DFT results

| Crystal | Space group | Case | measured | Theory | Remark | Calculated band gap [eV] |
|---|---|---|---|---|---|---|
| alpha-cadmium(II) sulfate | - | - | - | PBE0@PBE | - | 5.69 |
| ordered W0.5Mo0.5O3 | #38 | - | - | GW (G0W0 from PBE) | - | 2.33 |
| ordered In0.5Al0.5P | #160 | (0001) biaxial strain, ε = -1% | In0.5Al0.5P (zincblende random alloy, F-43m): smallest direct gap 2.6 eV (film, low-temperature optical absorption) | HSE03 | - | 1.62 |
| AgAl5S8 | #216 | P = 3 GPa | - | hybrid DFT (HSE06) | - | 2.38 |
| B1 erbium monosulfide | - | [001] axis strained uniaxially by +1.2% | - | DFT-PBE | not the ground state | 0.00 |
| GaBP2 | #160 | (0001) biaxial strain, ε = -1% | - | DFT-PBE | - | 0.34 |
| CaCuP | #194 | (0001) biaxial strain, ε = +0.75% | CaCuP (hexagonal, planar Cu-P sheets, P63/mmc): optical gap 2.5 eV (film, optical transmission and reflection) | DFT-PBEsol | - | 0.00 |
| InGaO3 | Cm | - | InGaO3 (β-Ga2O3 type, C2/m): band gap 3.3 eV (approximate) | SCAN | - | 1.85 |
| AlB3N4 | Pmm2 | at 1.5 GPa | - | LAK | - | 3.48 |
| In9Ga3Se6TeS5 | #157 | - | - | r2SCAN+rVV10 | - | 0.97 |
| ordered CdS0.5Se0.5 | #115 | - | - | hybrid DFT (HSE06) | - | 1.68 |
| tungstic oxide | #63 | [100] axis strained uniaxially by -1% | unstrained WO3 (P21/c): band gap 2.8 eV (approximate) | HSE06@PBE | - | 3.08 |